Simulation summary

| Formula | Symmetry | Case | Functional | Average volume per atom [Å³ per atom] | experimental value |
|---|---|---|---|---|---|
| Cu2MgSnSe4 | I-42m | - | DFT (r2SCAN) | 24.0 | - |
| Sr3Cu2Ge3 | Cmcm | - | DFT (r2SCAN) | 24.5 | - |
| CuZnAuSiTe4 | I-4 | - | r²SCAN+rVV10 | 27.5 | - |
| cubic barium nickel sulfide (Ba<sub>6</sub>Ni<sub>25</sub>S<sub>27</sub>) | Pm-3m | - | DFT (r2SCAN) | 17.4 | volume = 17.54 Å³/atom (diffraction) |
| trigonal sodium gallium phosphide (NaGaP) | P-3m1 | - | DFT (r2SCAN) | 24.2 | - |
| Au3TiTe4 | P2/m | - | r²SCAN+rVV10 | 26.2 | - |
| tetragonal zirconium molybdenum nitride (Zr<sub>4</sub>MoN<sub>4</sub>) | I4/m | - | DFT (r2SCAN) | 12.7 | - |
| Er2SnC | Pmma | no spin | DFT (r2SCAN) | 21.6 | - |
| cubic intermetallic MoAl<sub>12</sub> | Im-3 | - | DFT (r2SCAN) | 16.5 | - |
| 1T-PdSe<sub>2</sub> | - | - | optB86b-vdW | 19.9 | PdSe2 (Pbca): volume = 21.20 Å³/atom (diffraction) |
| Ag2ZnSiSe4 | I-4 | - | DFT (r2SCAN) | 24.1 | - |
| Ruddlesden-Popper K<sub>3</sub>Ni<sub>2</sub>F<sub>7</sub> | - | - | r²SCAN+U | 14.1 | - |
| VNiP | Pnma | - | DFT (r2SCAN) | 11.7 | - |
| delta-SrSiO<sub>3</sub> | - | - | DFT (r2SCAN) | 14.9 | SrSiO3 (C2/c): volume = 14.92 Å³/atom (293 K, diffraction) |
| rhombohedral calcium mercury oxide (CaHgO<sub>2</sub>) | R-3m | - | r²SCANh | 17.2 | - |
| tetragonal ZrGe<sub>2</sub>O<sub>6</sub> | P4<sub>2</sub>/mnm | - | r²SCAN+rVV10 | 10.4 | - |
| orthorhombic intermetallic Ba<sub>3</sub>ZnAl<sub>4</sub> | Pmmn | - | DFT (r2SCAN) | 31.5 | - |
| orthorhombic tantalum cobalt silicide (TaCoSi) | Pnma | - | DFT (r2SCAN) | 13.0 | - |
| cubic magnesium zinc telluride (Mg<sub>3</sub>ZnTe<sub>4</sub>) | P-43m | - | DFT (r2SCAN) | 32.5 | - |
| orthorhombic NaGe<sub>3</sub>P<sub>3</sub> | Pmc2<sub>1</sub> | - | DFT (r2SCAN) | 22.8 | volume = 22.51 Å³/atom (93 K, diffraction) |
| Zn<sub>2</sub>SiO<sub>4</sub>-III | - | - | DFT (r2SCAN) | 12.4 | Zn2SiO4 (R-3): volume = 12.46 Å³/atom (diffraction) |
| orthorhombic cesium copper zirconium sulfide (CsCuZrS<sub>3</sub>) | Cmcm | - | hybrid DFT (HSE06) | 24.2 | - |
| tetragonal PbTiO<sub>3</sub> | P4mm | - | r²SCAN+U | 13.2 | volume = 12.68 Å³/atom (298 K, diffraction) |
| ScCdIn2 | P4/mmm | - | DFT (r2SCAN) | 22.0 | - |